Simulation summary

1. Na₄CaCd₃Zr₂O₁₀ in No. 2, gap: HSE06, wavelength: 589, thickness: 500: r²SCAN with independent particles and HSE06's gap, at 589 nm refractive index at 589 nm, if that lies below the direct gap 1.96, birefringence at 589 nm, if that lies below the direct gap 0.079
2. W₄CrFePtCu in No. 2: DFT (r2SCAN) net moment 0.3 μB per atom
3. Nb₂Cr₄C₃ in No. 164: DFT (r2SCAN) largest atomic moment 1.63 μB, magnetisation 0.00 T, size of the spin polarisation at Fermi level 0.00 %, lead of parallel spins over the best other order -71 meV per magnetic atom
4. NbMn₂Ga₅ in No. 123, double counting: fixed, bands: r2scan, kelvin: 600: r²SCAN+DMFT at 600 K with a fixed double counting magnetic ions' share of the states at the poorer edge of the gap by DMFT, taken as 0 if there is no gap or a wide band sets it 0.00 %
5. Cu₂PdGeO₅ in No. 4: DFT (r2SCAN) calculated least direct gap 0.74 eV
6. NiTi₄N₃ in No. 194: DFT (r2SCAN) density 5.69 g/cm³, cohesive energy 6.23 eV/atom, states at Fermi level 0.633 per eV per atom
7. B₃AsP₂ in No. 44, (411)-oriented surface: r²SCAN+rVV10 surface energy 2.1 J/m²
8. ScOsO4 in I41md: hybrid DFT (HSE06) calculated least direct gap 1.68 eV, calculated band gap with spin-orbit coupling 1.56 eV, density 7.29 g/cm³, energy above competing phases -36 meV/atom
9. WO₂ in No. 60: hybrid DFT (HSE06) energy of formation -1.8 eV per atom [experimental value: WO2 (P21/c): formation enthalpy -2.038 eV/atom]
10. NaSbO₃ in No. 63: a fit to the RPA's screening (on r²SCAN's bands) inverse range of the screening 1.41 Å⁻¹
11. CaRhGa₂ in No. 63: DFT (r2SCAN) volume 19 Å³ per atom
12. Ga₂CrO₅ in No. 12: r²SCAN+U density 5.34 g/cm³, energy above competing phases 36 meV/atom
13. Fe₆AlGe in No. 123, (113)-oriented surface: DFT (r2SCAN) work function 4.5 eV
14. MgAlVO₄ in No. 74, (103)-oriented surface: DFT (r2SCAN) surface energy 1.8 J/m²
15. Mo2O3 in Pbcn: the RPA on the spins' coupling (on r²SCAN+U's orbitals) lead of parallel spins by the RPA -233 meV per magnetic atom
16. Ba5TeS4 in P63/mmc: hybrid DFT (HSE06) calculated band gap 2.1 eV
17. (BF₃)(PF₃) in No. 4: r²SCAN+rVV10 energy of formation -2.8 eV per atom
18. BaAgAs in P-6m2: HSEsol volume 27 Å³ per atom [experimental value: BaAgAs (P63/mmc): volume 27.32 Å³/atom (diffraction)]
19. Sr2PbTiO6 in P21/c: DFT (r2SCAN) bulk modulus 154 GPa
20. defect chalcopyrite CdGa₂Te₄: DFT (r2SCAN) calculated least direct gap 1.60 eV
21. Co₂MnSn in No. 225: DFT (r2SCAN) bulk modulus 173 GPa
22. Bi₂Mn₂O₃S₂ in No. 119: hybrid DFT (HSE06) calculated band gap 1.7 eV
23. Ca₅CAs₂ in No. 2: r²SCAN+rVV10 density 3.02 g/cm³, energy above competing phases 69 meV/atom, cohesive energy 3.99 eV/atom
24. MnAl₄N₅ in No. 82: DFT (r2SCAN) density 3.62 g/cm³, energy above competing phases 146 meV/atom, cohesive energy 5.43 eV/atom
25. Sr₃ScInSb₄ in No. 31: hybrid DFT (HSE06) energy of formation -1.0 eV per atom
26. ZrIrBi in No. 216: DFT (r2SCAN) volume 22 Å³ per atom
27. KSr₂LaFe₂Os₂O₁₂ in No. 123: r²SCAN+U largest atomic moment 3.85 μB, magnetisation 0.00 T, lead of parallel spins over the best other order -226 meV per magnetic atom
28. Be₂Al₆O₁₁ in No. 2: DFT (r2SCAN) density 3.75 g/cm³, energy above competing phases 62 meV/atom, cohesive energy 6.37 eV/atom
29. NiTiSiO₅ in No. 1: r²SCAN+U energy of formation -2.7 eV per atom
30. MgAl₂Se₄ in No. 6: r²SCAN+rVV10 volume 25 Å³ per atom
31. Hf₂S₅ in No. 11: r²SCAN+rVV10 density 5.72 g/cm³, energy above competing phases 5 meV/atom, cohesive energy 5.67 eV/atom
32. antifluorite K₂O in No. 225: DFT (r2SCAN) electronic permittivity by r2SCAN 2.93